{"formula": "AlTaO4", "sg": "Pnc2", "xc": "DFT-HSE06", "clamped-ion dielectric permittivity ε(∞)": 4.11, "index of refraction": 2.03, "n_max − n_min": 0.082, "optical reflectivity at photon energies below Eg": 0.115, "clamped-ion polarisability [Å³ per formula unit]": 7.37}
{"formula": "ZnV2O2F8", "sg": "P-1", "xc": "r2SCAN and r2SCAN+rVV10", "clamped-ion dielectric permittivity ε(∞)": 2.54, "ionic contribution to the dielectric constant": 3.19, "index of refraction": 1.59, "n_max − n_min": 0.034, "optical reflectivity at photon energies below Eg": 0.052, "clamped-ion polarisability [Å³ per formula unit]": 14.1}
{"formula": "PdBr2", "sg": "C2/c", "xc": "r2SCAN and r2SCAN+rVV10", "clamped-ion dielectric permittivity ε(∞)": 5.94, "ionic contribution to the dielectric constant": 0.34, "index of refraction": 2.44, "n_max − n_min": 0.900, "optical reflectivity at photon energies below Eg": 0.175, "clamped-ion polarisability [Å³ per formula unit]": 11.9}
{"formula": "AuRh(SO4)2", "sg": "C2/m", "xc": "DFT-r2SCAN", "remark": "has imaginary modes", "clamped-ion dielectric permittivity ε(∞)": 4.07, "index of refraction": 2.02, "n_max − n_min": 0.244, "optical reflectivity at photon energies below Eg": 0.114, "clamped-ion polarisability [Å³ per formula unit]": 20.2, "maximum polar-mode LO frequency ωLO [1/cm]": 1212}
{"formula": "Zn5Se4S", "sg": "P3m1", "xc": "DFT-r2SCAN", "clamped-ion dielectric permittivity ε(∞)": 6.12, "ionic contribution to the dielectric constant": 3.04, "index of refraction": 2.47, "n_max − n_min": 0.019, "optical reflectivity at photon energies below Eg": 0.180, "clamped-ion polarisability [Å³ per formula unit]": 33.3}
{"formula": "K2Pt", "sg": "Fm-3m", "xc": "DFT-r2SCAN", "clamped-ion dielectric permittivity ε(∞)": 4.61, "ionic contribution to the dielectric constant": 3.11, "index of refraction": 2.15, "n_max − n_min": 0.000, "optical reflectivity at photon energies below Eg": 0.133, "clamped-ion polarisability [Å³ per formula unit]": 14.0}
{"formula": "Ba2CaCo2O6", "sg": "R-3m", "xc": "DFT-HSE06", "clamped-ion dielectric permittivity ε(∞)": 3.79, "index of refraction": 1.95, "n_max − n_min": 0.236, "optical reflectivity at photon energies below Eg": 0.103, "clamped-ion polarisability [Å³ per formula unit]": 21.1}
{"formula": "KNaSi2O5", "sg": "P21/c", "xc": "DFT-HSE06", "clamped-ion dielectric permittivity ε(∞)": 2.35, "index of refraction": 1.53, "n_max − n_min": 0.008, "optical reflectivity at photon energies below Eg": 0.044, "clamped-ion polarisability [Å³ per formula unit]": 9.02}
{"formula": "cubic In2Ge2O7", "xc": "DFT-HSE06", "clamped-ion dielectric permittivity ε(∞)": 4.08, "index of refraction": 2.02, "n_max − n_min": 0.000, "optical reflectivity at photon energies below Eg": 0.114, "clamped-ion polarisability [Å³ per formula unit]": 14.0}
{"formula": "Cu2ZnSiTeSe3", "sg": "Cm", "xc": "DFT-r2SCAN", "clamped-ion dielectric permittivity ε(∞)": 9.10, "ionic contribution to the dielectric constant": 2.30, "index of refraction": 3.02, "n_max − n_min": 0.127, "optical reflectivity at photon energies below Eg": 0.252, "clamped-ion polarisability [Å³ per formula unit]": 31.2}
{"formula": "BaPd(PO4)2", "sg": "C2/m", "xc": "DFT-HSE06", "clamped-ion dielectric permittivity ε(∞)": 3.76, "index of refraction": 1.94, "n_max − n_min": 0.172, "optical reflectivity at photon energies below Eg": 0.102, "clamped-ion polarisability [Å³ per formula unit]": 18.4}
{"formula": "trigonal SbI3", "xc": "DFT-HSE06", "clamped-ion dielectric permittivity ε(∞)": 6.62, "index of refraction": 2.57, "n_max − n_min": 0.363, "optical reflectivity at photon energies below Eg": 0.194, "clamped-ion polarisability [Å³ per formula unit]": 25.6, "experimental value": "electronic permittivity = 5.3 (in the basal plane), refractive index = 2.78 (at 589 nm, 298 K), size of the birefringence = 0.46 (single crystal, at 700 nm, 295 K, uniaxial negative)"}